SiOF2 [Pbcm] by HSE06 => calculated least direct gap 8.57 eV, calculated band gap with spin-orbit coupling 8.57 eV
C16H16ClN3O4 [P-1] by r2SCAN+rVV10 => calculated least direct gap 3.55 eV
YCuSnTe2Se [Cmcm] by HSE06 => calculated least direct gap 1.78 eV, calculated band gap with spin-orbit coupling 1.27 eV, calculated least direct gap with spin-orbit coupling 1.63 eV
AgVS2 [C2/m] by HSE06 => calculated least direct gap 1.56 eV
HfZr3O8 [P1] by HSE06 => calculated least direct gap 5.74 eV, calculated band gap with spin-orbit coupling 5.53 eV, calculated least direct gap with spin-orbit coupling 5.73 eV
TlCl [Cmcm] by HSE06 => calculated least direct gap 3.05 eV, calculated band gap with spin-orbit coupling 2.79 eV, calculated least direct gap with spin-orbit coupling 2.87 eV [expt.: TlCl (Pm-3m): smallest direct gap = 3.42 eV, band gap = 3.2 eV (single crystal, luminescence excitation spectra)]
C8H4N8 [P21] by HSE06 => calculated least direct gap 3.91 eV, calculated band gap with spin-orbit coupling 3.91 eV
C5H12ClNO [P21/c] by HSE06 => calculated least direct gap 7.51 eV, calculated band gap with spin-orbit coupling 7.37 eV
NaCaMnCl5 [C2/c] by HSE06 => calculated least direct gap 5.77 eV
Cu6GaO8Cl [Fm-3m] by HSE06 => calculated least direct gap 0.61 eV
MgV2Cl6 [C2/m] by r2SCAN+U+rVV10 => calculated least direct gap 3.27 eV
(NH4)2MnCl4·2H2O [I-42m] by HSE06 => calculated least direct gap 5.21 eV